Q: What does HSEsol give for Ag8HgCdIn7AsTe7S7 (P1) (no spin)?
A: The heat of formation is -0.35 eV per atom.

Task: estimate the r²SCAN+rVV10 result for CsNb8Si2Te8 (P4/m).
Answer: heat of formation -0.80 eV per atom

Q: What does DFT-r2SCAN give for W₄₂Tc₆Si₁₁ (P4mm)?
A: The heat of formation is -0.13 eV per atom.

Q: What does DFT-HSE06 give for CaInI₃ (Pnma)?
A: The heat of formation is -1.27 eV per atom.

Q: What does DFT-r2SCAN give for Sc₂Os (Fd-3m)?
A: The heat of formation is -0.32 eV per atom.

Q: What does DFT-r2SCAN give for Ti7TaO16 (P-42m)?
A: The heat of formation is -3.31 eV per atom.

Q: What does DFT-r2SCAN give for YZr₂Nb₄Ge₂Si₂ (Immm)?
A: The heat of formation is -0.69 eV per atom.

Task: estimate the DFT-r2SCAN result for K₂Sc₆S₉ (P-31m).
Answer: heat of formation -2.11 eV per atom

Q: What does DFT-HSE06 give for silicon disulfide (I-42d)?
A: The heat of formation is -0.74 eV per atom.
Experiment gives SiS2 (Ibam) a formation enthalpy of -250.6 kJ/mol (298 K).

Task: estimate the r²SCAN+U result for MoTeO₆ (P-1).
Answer: heat of formation -1.46 eV per atom

Q: What does DFT-HSE06 give for ordered BeGe₀.₅Si₀.₅P₂ (I-4)?
A: The heat of formation is -0.40 eV per atom.

Task: estimate the DFT-HSE06 result for w-BN (P63mc).
Answer: heat of formation -1.27 eV per atom
Experimentally, BN (P63mc) has a formation enthalpy of -263.2 kJ/mol, or -1.364 eV/atom (powder, 298.15 K, fluorine bomb calorimetry).

Q: What does r²SCAN+rVV10 give for FrPaO3 (Pm-3m)?
A: The heat of formation is -3.27 eV per atom.

Q: What does DFT-r2SCAN give for TaW3N6 (P63/mcm)?
A: The heat of formation is -0.78 eV per atom.

Task: estimate the DFT-r2SCAN result for NiSn4 (I41/amd).
Answer: heat of formation 0.01 eV per atom

Task: estimate the DFT-r2SCAN result for K₂SrTaO₄F (Pnma).
Answer: heat of formation -2.97 eV per atom

Task: estimate the DFT-r2SCAN result for LaNb3O9 (P63/m).
Answer: heat of formation -2.91 eV per atom

Q: What does DFT-r2SCAN give for Mg₄V₅O₉ (P-31m)?
A: The heat of formation is -2.55 eV per atom.

Task: estimate the r²SCAN+rVV10 result for ordered In₀.₂₅Ga₀.₇₅Sb₀.₅As₀.₅ (C2).
Answer: heat of formation -0.29 eV per atom

Task: estimate the DFT-r2SCAN result for Cu₃Pt₃Ru₄Ir₂O₂₄ (P2).
Answer: heat of formation -0.83 eV per atom

Task: estimate the DFT-r2SCAN result for Ba5Pt2Ga2O5 (P4/mmm).
Answer: heat of formation -2.14 eV per atom

Q: What does DFT-r2SCAN give for YRh₆As₄ (P-6m2)?
A: The heat of formation is -0.75 eV per atom.

Task: estimate the DFT-r2SCAN result for Sr15LaCr15TaO64 (P-4).
Answer: heat of formation -2.60 eV per atom

Q: What does DFT-PBEsol give for TlLaO3 (Pnma)?
A: The heat of formation is -2.08 eV per atom.

Task: estimate the DFT-r2SCAN result for Zn3Ga10GeAs14 (C2).
Answer: heat of formation -0.36 eV per atom

Q: What does DFT-r2SCAN give for Cd₃Zn₇Al₄Se₁₅ (Cm)?
A: The heat of formation is -0.84 eV per atom.

Q: What does r²SCAN+rVV10 give for NdFeSi (P4/nmm)?
A: The heat of formation is -0.50 eV per atom.

Task: estimate the r²SCAN+rVV10 result for Al2TeSe2 (Cc).
Answer: heat of formation -0.81 eV per atom

Task: estimate the DFT-r2SCAN result for CsSbSe₂ (C2/c).
Answer: heat of formation -0.83 eV per atom

Q: What does DFT-r2SCAN give for ordered Hf₂Se₀.₅S₀.₅ (P4mm)?
A: The heat of formation is -0.93 eV per atom.

Q: What does DFT-r2SCAN give for half-Heusler MnNiSb (F-43m)?
A: The heat of formation is -0.38 eV per atom.

Q: What does DFT-r2SCAN give for beryllium diphosphide (C2/c)?
A: The heat of formation is -0.40 eV per atom.